We ran WC on zinc-blende AlAs in F4̄3m (+0.5% biaxial strain in the (001) plane) and found that its hole effective mass (harmonic mean over directions) is 0.227 mₑ, its elastic strain energy is 0.375 meV per atom and its average in-plane normal stress (+ tensile, − compressive) is 0.528 GPa. We ran GW (G0W0@PBE) on wurtzite AlSb (+1.5% shear strain between [11-20] and [0001]) and found that its calculated smallest direct gap is 1.428 eV. In the lab, unstrained AlSb (phase not stated) shows a smallest direct gap of 2.2 eV (77 K). We ran DFT (PBEsol) on GeN₄Si₂ in P2₁/m and found that its volume is 11.1 A^3/atom. We ran DFT (PBEsol) on Fe₂O₆RuSc in R3 and found that its density is 5.648 g/cm³, its mean NN distance is 1.960 Å, its a-axis length is 5.048 Å, its unit cell dimension c is 14.13 Å and its mean distance between the scandium site and the 6 closest atoms is 2.093 Å. We ran DFT (PBEsol) on α-CsPbI3 in Pm-3m and found that its volume is 49.1 A^3/atom. In the lab, CsPbI3 (Pnma) shows a volume of 44.51 Å³/atom (295 K, diffraction). We ran PBE+D3(BJ) on LaTe₆Y in Amm2 (+1% biaxial strain in the (001) plane, other dimensions held) and found that its calculated E_gap is 0.00 eV. We ran PBE+rVV10L on F₄KMgNa in I4mm (-1.2% biaxial strain in the (001) plane) (remark: doubtful) and found that its hole effective mass (harmonic mean over directions) is 3.917 mₑ. We ran DFT (PBE) on CrInO₈V₂ in C2/m (-1% biaxial strain in the (001) plane) and found that its largest single-site spin moment (m_max) is 2.834 μB. We ran GW (G0W0@PBE) on O₄SiSn in Cmmm (+1.6% uniaxial strain along [100]) and found that its calculated smallest direct gap is 3.969 eV. When MgCdZn2O4 in P3m1 (+1.5% biaxial strain in the (11-20) plane) is calculated with PBE0@PBE, the calculated smallest direct gap is 2.699 eV. We ran PBE+U on Eu3Ga2P4 in C2/c and found that its largest single-site spin moment (m_max) is 6.730 μB. As measured, it has an ordered moment of 6.6 μB (single crystal, for Eu, saturation magnetization below 15 K). When Cu₄Na₂S₃ in C2/m is calculated with DFT (r2SCAN), the minimum first-shell coordination distance d_min of Cu is 2.251 Å and the longest center-to-vertex distance in the Cu coordination polyhedron is 2.789 Å. We ran DFT (PBEsol) on CuO in P4₂/mmc and found that its density is 6.170 g/cm³, its mean NN distance is 1.930 Å, its a-axis length is 2.895 Å, its unit cell dimension c is 5.107 Å and its mean distance between the copper site and the 4 closest atoms is 1.930 Å. Experimentally, CuO (monoclinic, C2/c) has a density of 6.4 g/cm³ (298 K). When lanarkite-type MoO₅Pb₂ (+3% uniaxial strain along [100]) is calculated with PET-MAD-S 1.6 (machine-learned potential), the volume is 17.7 A^3/atom. Experiment gives unstrained MoO5Pb2 (C2/m) a volume of 17.19 Å³/atom (293 K, diffraction). When CaCoNiAs2 in I-4m2 (+2% biaxial strain in the (110) plane) is calculated with DFT (PBEsol), the strain perpendicular to the (110) plane is -2.204 %. We ran DFT (PBE) on GeSi₄ in Cm (+0.5% biaxial strain in the (100) plane) and found that its longest center-to-vertex distance in the Ge coordination polyhedron is 2.440 Å and its strain perpendicular to the (100) plane is -0.244 %.